Computed values

Calculations on Rh2TiSn (I4/mmm) with r2SCAN+rVV10, corrected for spin-orbit coupling yield a formation energy of -0.80 eV per atom.
Calculations on beta-tripotassium hexafluoroaluminate (I4/m) with r2SCAN+D3 yield a lattice constant a of 13.184 Å and a lattice constant c of 8.527 Å.
Calculations on LuFeO3 orthoferrite with LAK (remark: in its own antiferromagnetic order) yield a net magnetic moment of 0.00 μB per atom. Experimentally, LuFeO3 (Pnma) has a saturation moment per atom of 0.0108 μB (orthoferrite, in a saturating field, weak ferromagnetic moment of canted antiferromagnet).
Calculations on TlInP2Se6 (P-1) with r2SCAN+D3 (remark: D3 may have made this false) yield a volume of 26.8 Å³ per atom. In experiments on it, the volume is 26.06 Å³/atom (175 K, diffraction).
With RPBE, we obtain for cubic perovskite potassium trifluoromagnesate a formation energy of -3.15 eV per atom.
With r2SCAN+D3, we obtain for CsCl-type titanium nickelide an elastic constant C33 of 209 GPa, an elastic constant C44 of 49.9 GPa and an elastic constant C66 of 49.9 GPa. In the lab, it shows a C44 of 40 GPa (B2).
With GGA-PBEsol, we obtain for PbFeO(BO3) (Pnma) a lattice constant a of 6.611 Å, a lattice constant b of 5.892 Å and a lattice constant c of 8.698 Å. Experimentally, it has a = 6.984, b = 5.974, c = 8.345 Å (diffraction, on the paper's own axes).
Calculations on SmScO3 (samarium scandium oxide) (Pnma) with MS2 yield a formation energy of -3.61 eV per atom.
With LDA, we obtain for K2Ce(PO4)2 (I41/amd) a lattice constant a of 6.762 Å and a lattice constant c of 17.563 Å. Experiment gives K2Ce(PO4)2 (I41/amd) a = 7.032, c = 16.68 Å (diffraction).
Calculations on Ag2Nb(S2)(P2S6) (Pnma) with vdW-DF2 yield a volume of 23.8 Å³ per atom. Measurements on it find a volume of 20.92 Å³/atom (diffraction).
Calculations on BaB6 (barium boride) (Pm-3m) with GGA-PBEsol yield a bulk modulus of 151 GPa.
With GGA-PBEsol, we obtain for ThOTe (P4/nmm) a formation energy of -2.67 eV per atom.
Calculations on CsTbCdSe3 (Cmcm) with GGA-PBE yield a lattice constant a of 4.315 Å, a lattice constant b of 16.365 Å and a lattice constant c of 11.222 Å. Measurements on CsTbCdSe3 (Cmcm) find a = 4.261, b = 15.832, c = 11.11 Å (153 K, diffraction, on the paper's own axes).
Calculations on Eu3S4 (trieuropium tetrasulfide) (I-43d) with r2SCAN+D3 yield a spin moment of Eu of 6.47 μB.
Calculations on PbBrF (lead bromide fluoride) (P4/nmm) with HSE06 yield a volume of 23.1 Å³ per atom. In experiments on it, the volume is 22.10 Å³/atom (diffraction).
Calculations on lillianite Pb3Bi2S6 with revPBE (remark: it relaxed far from the starting structure) yield a volume of 27.7 Å³ per atom. Experimentally, it has a volume of 25.89 Å³/atom (diffraction).